Crystal & Symmetry & Case & Method & Remark & Result & measured \\
\hline
PdTa$_2$S$_6$ & C2/m, No. 12 & Ru substitutional on Ta (Ru$_{Ta}$), 1-in-6 replacement & rVV10 & - & density of states within about 0.4 eV of the Fermi level 0.209 states/eV per atom & - \\
CaPtAl & P4/nmm & (100) surface, 8.4 Å film & AM05 & - & theoretical band gap 0.0 eV & - \\
AgKFr$_2$F$_6$ & Fm$\bar{3}$m, No. 225 & neutral O interstitial (O$_{i}$), 30-atom cell, μ$_i$ = μ$_i$(pure element) & DFT-PBEsol & doubtful: the cell isn't fully relaxed & formation energy 3.5 eV & - \\
linzhiite (FeSi$_2$) & - & (101) surface plane, t$_{film}$ = 4.8 Å & DFT-PBEsol & - & density of states within about 0.2 eV of the Fermi level 0.471 states/eV per atom & - \\
Re$_3$HfS$_4$Te$_4$ & R3m, No. 160 & neutral Te-on-Re antisite defect (Te$_{Re}$), supercell size: 24 atoms & hybrid DFT (HSE06) & - & density of states within about 0.4 eV of the Fermi level 0.313 states/eV per atom & - \\
AlPtY$_2$ & P4/mmm, No. 123 & (110) surface plane, t$_{film}$ = 5.0 Å & SG4 & doubtful: it includes the strain energy of another functional's geometry & surface energy 1.3 J/m2 & - \\
Zr2N2S & P-3m1 & (11-20) surface, 7.2 Å film & hybrid DFT (HSE06) & - & theoretical band gap 1.8 eV & Zr2N2S (P63/mmc): optical gap 2.9 eV (film, nanostructure, 99 nm, ellipsometry) \\
In2Al3P2Sb3 & Cm & neutral O interstitial, 30-atom cell, from the pure elements & DFT-PBEsol & - & formation energy -3.1 eV & - \\